| compound | symmetry | system | functional | remark | result | measured |
|---|---|---|---|---|---|---|
| Ru2CuAl3 | Cmmm | - | vdW-DF-C09 | - | density of states within about 0.2 eV of the Fermi level 0.320 states/eV per atom | - |
| MgGeN2O8 | No. 12 | - | MACE-MPA-0+D3(BJ) (machine-learned potential) | doubtful: it relaxed to a cell whose proportions differ from the given one's by over 8% | volume 10.3 Å³ per atom | - |
| TiTaW2 | No. 47 | - | DFT-r2SCAN | - | phonon-limited resistivity at 300 K 16.2 μΩ cm | - |
| AgGaTe2 | No. 122 | - | AM05 | - | volume 30.8 Å³ per atom | volume 29.51 Å³/atom (diffraction) |
| MgZrN2 | No. 166 | -3% biaxial strain in the (0001) plane, other dimensions held | DFT-HSE06 | - | computed smallest direct gap 2.860 eV | - |
| GaB2NSb2 | No. 156 | on the lattice of GaB2NAs2 | DFT-r2SCAN | - | mean distance to the nearest neighbour 1.877 Å; mean distance from the Sb site to its first shell of neighbours 2.095 Å | - |
| Ta2Mo4C3N3 | No. 156 | - | vdW-DF-cx | - | computed band gap 0.00 eV | - |
| Al4SiGe3O14 | No. 166 | - | MACE-MPA-0 (machine-learned potential) | - | bulk modulus 223 GPa | - |
| Cs3ZnF6 | No. 2 | - | vdW-DF-C09 | - | volume 19.8 Å³ per atom | - |
| InGaAlN3 | No. 156 | -1% biaxial strain in the (11-20) plane | SCAN+rVV10 | - | volume 12.2 Å³ per atom | - |
| Ruddlesden-Popper Ba2SnO4 | I4/mmm | +2% uniaxial strain along [110], other dimensions held | r2SCANh+SOC | - | computed band gap 4.12 eV | - |
| SiGeS2Se2 | No. 164 | - | vdW-DF2 | - | lowest optical phonon at the zone centre (negative if imaginary) 18.22 cm⁻¹ | - |
| MgCN2 | No. 194 | - | DFT-PBEsol | without LO-TO splitting | highest zone-center phonon 2279 cm⁻¹ | - |
| Rb2TiF6 | No. 225 | on the lattice of Cs2TiF6 | DFT-HSE06 | - | mean distance to the nearest neighbour 2.183 Å; mean distance from the Rb site to its 12 nearest neighbours 3.264 Å | - |
| MgCdZn2Te2S2 | No. 8 | - | SevenNet-0+D3(BJ) (machine-learned potential) | - | shear modulus (Hill average) 13.10 GPa; Young's modulus (Hill average) 36.28 GPa; highest zone-centre vibration of the computed cell 341.2 cm⁻¹; energy of mixing from MgCdZn2S4 and MgCdZn2Te4 in the Cm structure 42.58 meV/atom; Poisson's ratio (Hill average) 0.385; longitudinal speed of sound in a polycrystal 3.851 km/s | - |
| ordered Sc0.5Al0.5N | No. 25 | - | DFT-PBEsol | - | volume 9.8 Å³ per atom | - |
| wurtzite ZnS | - | -1% biaxial strain in the (10-10) plane | DFT-PBEsol | - | volume 19.0 Å³ per atom | unstrained ZnS (P63mc): volume 19.81 Å³/atom (diffraction) |
| ordered Mg0.2Zn0.8O | No. 139 | +1.5% biaxial strain in the (100) plane, other dimensions held | DFT-r2SCAN | - | energy relative to the unstrained cell 5.813 meV/atom; mean in-plane stress, positive in tension 6.131 GPa | - |
| ordered In0.5Al0.5N | No. 166 | at 12 GPa | DFT-PBEsol | - | volume 9.9 Å³ per atom | - |
| TiRe | No. 221 | - | DFT-PBEsol | - | density of states within about 0.2 eV of the Fermi level 0.736 states/eV per atom; mean Fermi velocity 6.349 10⁵ m/s; Drude plasma energy (mean over directions) 7.912 eV; resistivity times mean free path, ρλ (mean over directions) 6.250 10⁻¹⁶ Ω m² | - |
| Ru2Pt | No. 189 | on the lattice of Ru2Ni | DFT-r2SCAN | doubtful | Drude plasma energy (in the basal plane) 6.102 eV | - |
| Sr2Ge | No. 225 | -1% uniaxial strain along [111] | DFT-r2SCAN | - | lattice constant a 7.638 Å; density 3.696 g/cm³; mean distance to the nearest neighbour 3.284 Å; shortest distance from Ge to its first shell of neighbours 3.284 Å; longest distance from Ge to its first shell of neighbours 3.315 Å; mean transverse strain 0.289 % | - |
| MgSc2Al | Fm-3m | - | DFT-r2SCAN | - | phonon-limited resistivity at 300 K 21.7 μΩ cm | - |
| MoCu2 | No. 15 | - | MACE-MPA-0 (machine-learned potential) | without LO-TO splitting | highest zone-center phonon 225 cm⁻¹ | - |
| A15 V3Ir | Pm-3n | +1.5% shear strain between [001] and [110] | DFT-PBEsol | - | lowest optical phonon at the zone centre (negative if imaginary) 135.1 cm⁻¹ | - |
| LaThN2I | No. 11 | at 2 GPa | DFT-HSE06 | without LO-TO splitting | highest zone-center phonon 623 cm⁻¹ | - |
| LiBaGaSb2 | No. 119 | - | DFT-r2SCAN | doubtful: the gap is so narrow that the bands may be crossed or inverted | computed smallest direct gap 0.127 eV | - |
| V2GaC MAX phase | - | +2.4% uniaxial strain along [11-20] | DFT-HSE06 | - | lowest optical phonon at the zone centre (negative if imaginary) 101.1 cm⁻¹ | - |
| In6PAs5 | C222 | - | r2SCAN+D3(BJ)-ATM | - | hole mass (harmonic mean over directions) 0.057 m_e | - |
| Hf4AgC2S | No. 187 | - | HSE03 | - | volume 15.9 Å³ per atom | - |
| NbS2 | No. 166 | - | rVV10 | - | computed band gap 0.00 eV | NbS2 (phase not stated): band gap 0 eV (a metal, no gap) |
| Sr2Zn4AlGaGe2 | No. 38 | - | DFT-r2SCAN | - | density 5.582 g/cm³; mean distance to the nearest neighbour 2.703 Å; lattice constant a 6.087 Å; lattice constant b 6.091 Å; lattice constant c 10.89 Å; mean distance from Ga to its 5 nearest neighbours 2.565 Å | - |